Calculated properties

PdCoO₂ delafossite was studied in r²SCAN (remark: doubtful), where its density of states within about 0.2 eV of the Fermi level equals 0.129 states/eV per atom.
MnS (space group P6₃mc) (at 2 gigapascals) was studied in PBEsol (remark: doubtful), where its density of states within about 0.2 eV of the Fermi level equals 0.732 states/eV per atom, its mean Fermi velocity equals 2.634 10⁵ m/s and its enthalpy relative to the NiAs type structure equals 114.9 meV/atom.
Within RPBE, VMoN₂ (space group P4/mmm) (using the TiMoN₂ cell parameters) (remark: doubtful) is found to have a density of states within about 0.2 eV of the Fermi level of 0.788 states/eV per atom, a mean Fermi velocity of 3.610 10⁵ m/s, a spin polarisation near the Fermi level of 13.59 % and a largest spin moment on one atom of 1.340 μB.
Within PBEsol, Li₂CdSnPb₂ (space group R3m) is found to have a density of states within about 0.2 eV of the Fermi level of 0.332 states/eV per atom.
PbSiAs₂ (space group R3m) was studied in PBE+D3(BJ), where its density of states within about 0.2 eV of the Fermi level equals 0.144 states/eV per atom.
PdMn (space group Pm3̄m) (at 10 gigapascals) was studied in PBE, where its density of states within about 0.2 eV of the Fermi level equals 0.560 states/eV per atom, its mean Fermi velocity equals 5.929 10⁵ m/s, its spin polarisation near the Fermi level equals -44.46 % and its largest spin moment on one atom equals 3.900 μB. In the lab, PdMn (CuAuI type, P4/mmm) at ambient pressure shows an ordered moment of 4.4 μB (for Mn, 298 K, neutron diffraction).
Li₂InCd (space group Fm3̄m) (at 2 gigapascals) was studied in LDA, where its density of states within about 0.2 eV of the Fermi level equals 0.255 states/eV per atom, its shear modulus (Hill average) equals 34.10 GPa, its Young's modulus (Hill average) equals 85.15 GPa, its elastic constant C11 equals 77.03 GPa, its elastic constant C12 equals 46.13 GPa and its elastic constant C44 equals 57.48 GPa.
Within r2SCAN+D4, RbBi2 (space group Fd-3m) (remark: doubtful) is found to have a density of states within about 0.2 eV of the Fermi level of 0.643 states/eV per atom.
Co3ZnN (space group Pm-3m) was studied in WC, where its density of states within about 0.2 eV of the Fermi level equals 1.002 states/eV per atom, its spin polarisation near the Fermi level equals -42.61 % and its largest spin moment on one atom equals 0.962 μB.
MnBi (space group P63/mmc) (-1.2% biaxial strain in the (0001) plane) was studied in LDA, where its density of states within about 0.2 eV of the Fermi level equals 0.667 states/eV per atom, its mean Fermi velocity equals 4.345 10⁵ m/s, its spin polarisation near the Fermi level equals -16.96 % and its largest spin moment on one atom equals 3.222 μB. Experimentally, unstrained MnBi (P63/mmc) has an ordered moment of 3.8 μB (powder, for Mn, 293 K, form factor extrapolated to H = 0, neutron diffraction).
HfMoO5 (space group Amm2) was studied in PBE (remark: doubtful), where its density of states within about 0.2 eV of the Fermi level equals 0.179 states/eV per atom.
Within PBEsol, ordered NiGe₀.₅Si₀.₅ (space group Pmc2₁) ((010) plane strained biaxially by +1%, remaining dimensions unchanged) is found to have a density of states within about 0.2 eV of the Fermi level of 0.277 states/eV per atom, an energy relative to the unstrained cell of 3.286 meV/atom and a mean in-plane stress, positive in tension of 4.107 GPa.
Within r²SCAN, SiZrN₂ (space group P4/mmm) is found to have a density of states within about 0.2 eV of the Fermi level of 0.400 states/eV per atom and a mean Fermi velocity of 7.381 10⁵ m/s.
Within PBEsol, PtNiGe2 (space group Pmc21) (-3% uniaxial strain along [001]) is found to have a density of states within about 0.2 eV of the Fermi level of 0.308 states/eV per atom, an energy relative to the unstrained cell of 6.416 meV/atom and a uniaxial stress, positive in tension of -4.777 GPa.
Within r²SCAN, B2 ZrCo (space group Pm-3m) is found to have a density of states within about 0.2 eV of the Fermi level of 0.538 states/eV per atom, a mean Fermi velocity of 5.376 10⁵ m/s, a spin polarisation near the Fermi level of 58.06 % and a largest spin moment on one atom of 1.446 μB.
Within vdW-DF-cx, alpha-MoB2 (space group P6/mmm) is found to have a density of states within about 0.2 eV of the Fermi level of 0.490 states/eV per atom and a mean Fermi velocity of 6.506 10⁵ m/s.
Within BLYP, a two-dimensional crystal of SrHfTe₆ (under an in-plane biaxial strain of +4%) is found to have a density of states within about 0.2 eV of the Fermi level of 0.652 states/eV per atom, an energy relative to the unstrained cell of 29.23 meV/atom and a mean in-plane stress, positive in tension of 3.788 N/m.
Within PBEsol, TaNbCo6 (space group P4/mmm) (+4.5% uniaxial strain along [001]) is found to have a density of states within about 0.2 eV of the Fermi level of 1.108 states/eV per atom, an energy relative to the unstrained cell of 19.96 meV/atom and a uniaxial stress, positive in tension of 12.14 GPa.
L10 NiFe (space group P4/mmm) was studied in PBE, where its density of states within about 0.2 eV of the Fermi level equals 0.636 states/eV per atom, its mean Fermi velocity equals 4.658 10⁵ m/s, its spin polarisation near the Fermi level equals -45.38 %, its largest spin moment on one atom equals 2.630 μB and its energy relative to the CuPt type structure equals -70.25 meV/atom. Measurements on Fe0.5Ni0.5 (alloy, Fm-3m) find an ordered moment of 2.54 μB (single crystal, for Fe, 300 K, disordered, neutron scattering).
Within BLYP, a sheet of Hf3VSSe7 is found to have a density of states within about 0.2 eV of the Fermi level of 0.432 states/eV per atom, a spin polarisation near the Fermi level of 80.05 % and a largest spin moment on one atom of 1.154 μB.
Within PW91, C₃Si₅ (space group Amm2) is found to have a density of states within about 0.2 eV of the Fermi level of 0.224 states/eV per atom.
Within LDA, CoNiAl₂ (space group P4/mmm) ((001) biaxial strain, ε = +3%) is found to have a density of states within about 0.2 eV of the Fermi level of 0.660 states/eV per atom and a mean Fermi velocity of 3.509 10⁵ m/s.
Within RPBE, MoGeSi (space group I4mm) (remark: doubtful: the average over energy may be far from the value at the Fermi level itself, and can even change the other way) is found to have a density of states within about 0.2 eV of the Fermi level of 0.152 states/eV per atom.
alpha-Sr₂VO₄ was studied in WC, where its density of states within about 0.2 eV of the Fermi level equals 0.316 states/eV per atom, its spin polarisation near the Fermi level equals 83.03 % and its largest spin moment on one atom equals 0.719 μB.
W₂Ta₃ (space group Fmmm) was studied in r²SCAN, where its density of states within about 0.2 eV of the Fermi level equals 0.843 states/eV per atom.
AuAg₃In (space group R3m) ((0001) biaxial strain, ε = +1.5%) was studied in r²SCAN, where its density of states within about 0.2 eV of the Fermi level equals 0.312 states/eV per atom and its mean in-plane stress, positive in tension equals 1.473 GPa.
Within PBE, Li₂PtOsO₆ (space group R3̄) ((0001) biaxial strain, ε = -3%) is found to have a density of states within about 0.2 eV of the Fermi level of 0.409 states/eV per atom and a mean in-plane stress, positive in tension of -6.870 GPa.
MgCd₂SnO₄ (space group P3m1) was studied in r²SCAN, where its density of states within about 0.2 eV of the Fermi level equals 0.050 states/eV per atom.
Within PBEsol, a two-dimensional crystal of TaMoS₂Se₂ (under an in-plane biaxial strain of +1%) is found to have a density of states within about 0.2 eV of the Fermi level of 0.394 states/eV per atom, an energy relative to the unstrained cell of 2.572 meV/atom and a mean in-plane stress, positive in tension of 1.401 N/m.
Bh CoPt (space group P-6m2) (at 4 GPa) was studied in rSCAN, where its density of states within about 0.2 eV of the Fermi level equals 0.839 states/eV per atom, its mean Fermi velocity equals 4.292 10⁵ m/s, its spin polarisation near the Fermi level equals -63.95 % and its largest spin moment on one atom equals 2.050 μB. In the lab, CoPt (P4/mmm) shows an ordered moment of 1.7 μB (for Co, on a powder).
GaSb (space group Pm3̄m) was studied in RPBE, where its density of states within about 0.2 eV of the Fermi level equals 0.584 states/eV per atom and its mean Fermi velocity equals 11.51 10⁵ m/s.
TiNbB₄ (space group P6/mmm) was studied in WC, where its density of states within about 0.2 eV of the Fermi level equals 0.239 states/eV per atom.